{"formula": "magnesium nitride chloride", "sg": "R-3m, no. 166", "case": "(0001) surface", "xc": "r²SCAN", "surface energy σ [J m-2]": 0.43}
{"formula": "K3Cu8Te2S4", "sg": "C2/m", "xc": "r2SCAN+rVV10", "cell volume per atom [A^3/atom]": 19.3}
{"formula": "half-Heusler TiNiSn", "sg": "F-43m", "case": "temperature: 300, grain: 1", "xc": "r2SCAN+rVV10", "max. principal κL (300 K, BTE, r2SCAN) [W/mK]": 18.59, "lattice contribution to the thermal conductivity at 300 K (directional average, single isotope per element, r2SCAN + BTE) [W/mK]": 19.69, "r2SCAN BTE 4ph share of heat-carrying phonon scattering at T = 300 K [%]": 3.0, "phonon MFP at 50% of cumulative κL at 300 K from the Boltzmann transport equation with r2SCAN [nm]": 106.3, "κ_lat along the a axis at 300 K from the phonon Boltzmann equation in r2SCAN [W/mK]": 18.59, "lattice thermal cond. κ_latt ∥ b (T = 300 K, r2SCAN, Boltzmann eq.) [W/mK]": 18.59, "measured": "thermal conductivity = 9.3 W/(m K) (300 K)"}
{"formula": "Cr2Ta2O11", "sg": "R-3m, no. 166", "xc": "Meep, on r2SCAN+U with the gap of HSE06", "ER of the wire-grid polarizer (WGP) at 193 nm [dB]": 25.7, "transmission of the wire grid at 193 nm [%]": 28}
{"formula": "silver tetrathioarsenate", "sg": "Pmn21, no. 31", "xc": "HSE06, on the structure from r2SCAN, of the electrons alone, at long wavelengths", "birefringence at the HSE06 level": 0.057, "refractive index n (HSE06)": 2.524}
{"formula": "PbPr3Te2", "sg": "Immm", "xc": "r2SCAN+rVV10", "cell volume per atom [A^3/atom]": 33.3}
{"formula": "Sr2NiUO6", "sg": "P21/c, no. 14", "xc": "HSE06", "remark": "without scattering by spins", "lattice thermal conductivity along the a axis at 300 K from the Boltzmann transport equation with HSE06 [W/mK]": 3.15, "κph,b (300 K, HSE06 BTE) [W/mK]": 2.89, "c-axis κl at T = 300 K obtained by solving the BTE at the HSE06 level [W/mK]": 3.03, "κL,avg (300 K, isotopically pure, BTE, HSE06) [W/mK]": 3.05, "lattice thermal conductivity along the most conductive direction at 300 K from the Boltzmann transport equation with HSE06 [W/mK]": 3.23}
{"formula": "Y3Ni2Zn9", "sg": "Immm, no. 71", "xc": "r2SCAN+rVV10", "bulk modulus [GPa]": 96}